First-principles data

* tetragonal O6PbSiTi2 (#99): r²SCAN theoretical lowest direct band-gap energy E_dir 1.135 eV
* Hg2SSe (P3m1), -1.2% biaxial strain in the (0001) plane: Stillinger-Weber (force field) lowest zone-center optical phonon frequency (negative if imaginary) 49.92 cm^-1
* Sn3S5Se (P3m1): LDA (VWN) reciprocal of the direction-averaged inverse hole effective mass 0.540 m₀
* monoclinic GeNi3Si3V (#6): PET-OMat-S (machine-learned potential) isotropic shear modulus μ (Hill approximation) 51.22 GPa, aggregate Young's modulus Y (VRH) 136.8 GPa, νH 0.336, polycrystalline longitudinal sound velocity 5.806 km/s, speed of sound (shear waves, polycrystal) 2.886 km/s, Debye temperature from elastic wave velocities 410.5 K
* trigonal Ag8AlCu7 (#156), -1.5% [11-20] uniaxial strain: GGA-PBE cell length a 2.823 Å, unit-cell parameter c 35.70 Å, volumetric mass density 9.095 g/cc, average distance from each atom to its closest neighbor 2.686 Å, d_min(Al–first shell) 2.554 Å, maximum first-shell Al–neighbour separation r_max 2.823 Å
* orthorhombic CoGeNiSi (#26): DFT-LDA D(E) averaged from about 0.2 eV below to about 0.2 eV above EF 0.340 states/eV per atom
* monoclinic O4SnZr (#5), using the GeSnO4 cell parameters: HSE theoretical lowest direct band-gap energy E_dir 4.328 eV
* NaFeSn2O6 (C2/c), -0.8% biaxial strain in the (001) plane: r²SCAN (remark: not the ground state) effective mass of electrons 2.20 m₀
* LiCH3O3 (Pna21), at 2 GPa: GGA-PBE theoretical energy band gap 5.21 eV
* Cu2TeSe (P3m1): MACE-MPA-0 (machine-learned potential) atomic volume 22.3 Å³/atom
* In2GaAlSe6 (R3): GGA-PBE bulk modulus K 61 GPa
* orthorhombic BaO6PbZr2 (#25), +1.6% [001] uniaxial strain: GGA-PBEsol theoretical lowest direct band-gap energy E_dir 3.591 eV
* orthorhombic As2BIn3P2 (#25): GFN1-xTB (tight binding) lowest zone-center optical phonon frequency (negative if imaginary) -250.2 cm^-1
* monoclinic InN2Sc (#12): GGA-PBE reciprocal of the direction-averaged inverse hole effective mass 0.537 m₀
* SrCdF4 (P4/mmm): GGA-PBE theoretical energy band gap 3.90 eV
* Al3P2As (Imm2): PET-OMat-S (machine-learned potential) heat of formation -0.58 eV atom⁻¹
* cubic PbTiO3 (Pm-3m), started as Pm-3m: WC (remark: doubtful: it includes the strain energy of another functional's geometry) heat of formation -2.37 eV atom⁻¹; vs experiment: PbTiO3 (P4mm): formation enthalpy = -1195 kJ/mol (298 K)
* corundum-type In2O3 (R-3c), -1% biaxial strain in the (0001) plane: PET-OMAD-S (machine-learned potential) atomic volume 12.7 Å³/atom; vs experiment: unstrained In2O3 (R-3c): volume = 12.61 Å³/atom (diffraction)
* hexagonal Al2O5Zn2 (#194), biaxially strained by -1% in the (10-10) plane: SevenNet-l3i5 (machine-learned potential) atomic volume 10.5 Å³/atom
* epsilon-cobalt monosilicide: GGA-PBEsol polycrystalline longitudinal sound velocity 7.759 km/s, speed of sound (shear waves, polycrystal) 4.325 km/s, Debye temperature from elastic wave velocities 653.6 K; vs experiment: Debye temperature = 625 K (B20, from elastic constants)
* scheelite-type hafnium germanate: GGA-PBE bulk modulus K 211 GPa; vs experiment: bulk modulus = 242 GPa
* ScInO2Se (P2/m): GGA-PBEsol volumetric mass density 5.416 g/cc, average distance from each atom to its closest neighbor 2.166 Å, cell length a 4.239 Å, length of lattice vector b 3.383 Å, unit-cell parameter c 6.146 Å, lattice parameter β (conventional cell) 109.6 degrees
* tetragonal Ba2O6TiZr (#123), +1.6% uniaxial deformation along [001], cell otherwise fixed: HSE theoretical lowest direct band-gap energy E_dir 3.671 eV
* rock-salt titanium mononitride (#225), +3% [001] uniaxial strain: GFN1-xTB (tight binding) elastic strain energy 7.041 meV per atom, uniaxial tensile stress (negative in compression) 7.148 GPa
* tetragonal AlNbO6Pb2 (#123): DFT-LDA atomic volume 11.9 Å³/atom
* trigonal Al2LaO6Sc (#164): GGA-PBEsol atomic volume 11.8 Å³/atom
* rhombohedral GaMgO4Sc (#160), under biaxial strain of +4.5% in the (10-10) plane, other dimensions fixed: GGA-PBE (remark: doubtful) reciprocal of the direction-averaged inverse hole effective mass 1.502 m₀
* trigonal C2N2Nb3Ti (#156), biaxially strained by +0.5% in the (0001) plane: GGA-PBE D(E) averaged from about 0.4 eV below to about 0.4 eV above EF 0.533 states/eV per atom, elastic strain energy 1.029 meV per atom, mean in-plane normal stress in the tension-positive convention 3.091 GPa
* rhombohedral Al2NP (#160), biaxially strained by -2.4% in the (0001) plane: GGA-PBEsol cell length a 3.363 Å, unit-cell parameter c 17.68 Å, volumetric mass density 2.847 g/cc, average distance from each atom to its closest neighbor 2.013 Å, d_min(P–first shell) 2.242 Å, maximum first-shell P–neighbour separation r_max 2.346 Å
* MoTe2, sheet, +3% biaxial strain in its plane: GGA-PBEsol elastic strain energy 22.68 meV per atom, average in-plane stress (tensile positive) 3.279 N/m
* tetragonal In2S2Te (#109): GGA-PBEsol theoretical lowest direct band-gap energy E_dir 1.564 eV
* InGa3Te4 (P3m1), +2% uniaxial strain along [1-100]: PET-OMat-S+D3(BJ) (machine-learned potential) atomic volume 31.4 Å³/atom